Computed values

Formula & Space group & Case & Functional & Cell volume per atom [Å3/atom] & measured \\
\hline
HfCrFe2 & P4/mmm & - & PET-MAD-S 1.6 (machine-learned potential) & 13 & - \\
Fe1 Hf4 Sb2 & I4/mcm, #140 & - & GGA-PBE & 22 & - \\
Br1 Cl3 Cu4 & P4/mmm, #123 & - & GFN1-xTB (tight binding) & 17 & - \\
Mn1 Se1 Te1 Zn1 & R$\bar{3}$m, #166 & spins ferromagnetic & LDA & 19 & - \\
Ba2 Co1 Ni1 Te4 & P4mm, #99 & - & GGA-PBEsol & 28 & - \\
Ag1 Al6 Au1 Hf4 & C2/m, #12 & -2% biaxial strain in the (001) plane & MACE-MPA-0 (machine-learned potential) & 17 & - \\
AgGaSSe & C2 & I212121 order & RPBE & 26 & - \\
Ni3Fe & R-3m & at 3 GPa & EAM (force field) & 11 & Ni3Fe (Pm-3m) at ambient pressure: volume = 11.14 Å³/atom (diffraction) \\